Within r²SCAN+rVV10, Ca₂Mg₂CuP₃ (P6₃/mmc, no. 194) is found to have a volume per atom of 20.0 Å^3/atom. Within r²SCAN, the HfZr₂(313̄) surface (C2/m, no. 12) is found to have a surface energy σ of 1.91 J/m². Within HSE06 defect and phase energies in mass action, GaSe, doped with 10^18.5 cm⁻³ Zn, grown at 900 °C with anion share 0.7 is found to have a log₁₀(solubility/cm⁻³) of 18.14 and a supersaturation of the dopant of 0.134 eV. AgCuHgI4 (I-4) was studied in HSE, where its computed Eg (direct) equals 1.99 eV. Within r²SCAN, the (10-11) surface of Cu2ThN2 (P-3m1) (remark: perhaps lowered by a distortion) is found to have a surface energy σ of 0.65 J/m². the BaPt₂(111) surface (Fd3̄m, no. 227) was studied in r²SCAN, where its surface energy σ equals 0.89 J/m². Within HSE (33% exchange) defect energies with mass action, ZnTe, doped with 10^20.7 cm⁻³ Ag, grown at 1000 °C with anion share 1 is found to have a log10 of the hole concentration in cm⁻³ of 20.07, a common logarithm of the compensating charge per cubic centimetre of 19.3, a log₁₀(solubility/cm⁻³) of 19.92 and a supersaturation of the dopant of 0.166 eV. the Ga₃InSb₄ structure was studied in golden rule on k·p from HSE with spin-orbit coupling, exact exchange interpolated by composition, where its B_rad equals 0.602 10⁻¹⁰ cm³/s. yttrium oxybromide (YOBr) (P4/nmm, no. 129) was studied in r²SCAN+D4, where its computed Eg (direct) equals 5.01 eV. Within r²SCAN+rVV10, KZrTe₂ (R3̄m, no. 166) is found to have a magnetization M of 0.11 μ_B/atom. BaIr6B3 (P-6m2) was studied in r²SCAN, where its volume per atom equals 15.5 Å^3/atom. Within r²SCAN, Zn3(AsO4)2 (P21/c) is found to have a volume per atom of 13.2 Å^3/atom. Experimentally, Zn3(AsO4)2 (P21/c) has a volume of 13.25 Å³/atom (diffraction). Within r²SCAN, La₄NiN (Cmcm, no. 63) is found to have an enthalpy of formation of -0.57 eV/atom. BaPb(OH)4 (P2) was studied in r²SCAN+rVV10, where its density equals 5.26 g/cm³ and its cohesive energy per atom equals 4.10 eV/atom. CaMgSiS₄ (Pnma, no. 62) was studied in r²SCAN+U, at the ground state's structure, where its estimated depth of the Eu²⁺ 5d level below the conduction band minimum equals 0.48 eV. Within r²SCAN, the (103) surface of ThCr2Si2-type BaCo2As2 (I4/mmm) (no spin) is found to have a surface energy σ of 0.83 J/m². Zr2ON2 (Iba2) was studied in r²SCAN, where its volume per atom equals 13.1 Å^3/atom. ZnS₃ (P4̄2₁m, no. 113) was studied in r²SCAN, where its enthalpy of formation equals -0.35 eV/atom. SmZnPO (R3̄m, no. 166) was studied in HSE (remark: 4f levels left out), where its computed Eg (direct) equals 2.05 eV. Within VASP (LDA), the Hg primary knock-on atom in GaP strained by +2% is found to have a minimum recoil energy for displacement of 9.27 eV, a minimum electron kinetic energy for displacement (E_min) of 551 keV, a vacancy–interstitial pair formation energy of 4.92 eV and a relaxation volume of the pair of -0.345 Å³. Within r²SCAN, ZnP₂H₄ (I4̄2d, no. 122) is found to have a density of 1.90 g/cm³, an energy relative to the most stable decomposition products of -7 meV atom⁻¹ and a cohesive energy per atom of 2.66 eV/atom. Within r²SCAN, PbHfF₆ (Cmme, no. 67) is found to have a computed Eg of 5.71 eV. the NV defect (q = −1) in 3C-SiC with one Sn atom in a back position, strain components of −0.7%, −0.7% and 0%, and isotopic fractions of 2.3% carbon-13 and 2.1% silicon-29 was studied in r²SCAN broken-symmetry total energies, where its singlet energy relative to the triplet equals 0.17 eV. Within r²SCAN, PbF2 (Fm-3m) is found to have a bulk modulus K of 77 GPa. When PbF2 (Fm-3m) is measured, the bulk modulus is 61.1 GPa (cubic, 300 K).